DFT results

Task: estimate the GFN1-xTB (tight binding) result for trigonal MoSSe (P3m1) (under biaxial strain of +3% in the (0001) plane) (remark: doubtful: it relaxed to a cell whose proportions differ from the given one's by over 8%).
Answer: elastic strain energy 17.24 meV atom⁻¹ and average in-plane stress (tensile positive) 4.615 GPa

Q: What does DFT (PBEsol) give for monoclinic Lu₂TaNbO₈ (P2)?
A: The mass per unit volume is 8.872 g/cc, the average nearest-neighbor distance is 1.966 angstrom, the unit-cell parameter a is 5.052 angstrom, the length of lattice vector b is 5.356 angstrom, the unit-cell edge length c is 5.230 angstrom and the lattice angle β of the conventional cell is 96.19 °.

Task: estimate the HSE06 hybrid DFT result for monoclinic La₂Si₂O₇ (lanthanum disilicate) (P2₁/m) (under biaxial strain of +1.5% in the (001) plane).
Answer: computed smallest valence-to-conduction band gap at the same k-point 6.652 eV

Q: What does optB88-vdW give for CdI2-type platinum diselenide?
A: The volume is 21 A^3/atom.
In the lab, it shows a volume of 20.18 Å³/atom (diffraction).

Q: What does DFT (PBE) give for orthorhombic Ca₆SiGeO₂ (Imm2) (+0.8% uniaxial deformation along [100])?
A: The volume is 21 A^3/atom.

Task: estimate the MACE-MPA-0 (machine-learned potential) result for orthorhombic LuScZr₂O₇ (Imma).
Answer: G_Hill 80.19 GPa and Young's modulus (Voigt–Reuss–Hill average) 206.8 GPa

Task: estimate the DFT-LDA result for tetragonal Fe₂CoMn (P4/mmm).
Answer: net magnetization 0.0 Bohr magnetons per atom

Q: What does DFT-LDA give for rhombohedral MgZn₄S₄Se (R3m) (-0.75% uniaxial deformation along [1-100])?
A: The hole effective mass (harmonic mean over directions) is 0.393 mₑ, the elastic strain energy is 0.340 meV atom⁻¹ and the σ (uniaxial, tension positive) is -0.645 GPa.

Q: What does r2SCAN meta-GGA give for wurtzite gallium phosphide (P6₃mc) (under biaxial strain of +0.75% in the (0001) plane)?
A: The unit-cell parameter a is 3.871 angstrom, the unit-cell edge length c is 6.321 angstrom, the mass per unit volume is 4.077 g/cc, the average nearest-neighbor distance is 2.370 angstrom, the shortest Ga nearest-neighbour distance is 2.370 angstrom and the distance from Ga to its farthest first-shell neighbor is 2.371 angstrom.
When GaP (P63mc) is measured, a = 3.839, c = 6.34 Å (nanostructure, powder X-ray diffraction). When unstrained GaP (F-43m) is measured, the density is 4.1297 g/cm³ (single crystal, 300 K).

Task: estimate the DFT (PBE) result for trigonal Sn₂GeTe₃ (P-3m1).
Answer: formation energy -0.2 eV per atom

Task: estimate the GLLB-SC result for orthorhombic SrPbTi₂O₆ (Pmm2) (under biaxial strain of -2.25% in the (010) plane).
Answer: computed smallest valence-to-conduction band gap at the same k-point 3.566 eV

Task: estimate the vdW-DF-C09 result for wurtzite AlSb (P63mc).
Answer: volume 30 A^3/atom
Experiment gives AlSb (F-43m) a volume of 28.86 Å³/atom (diffraction).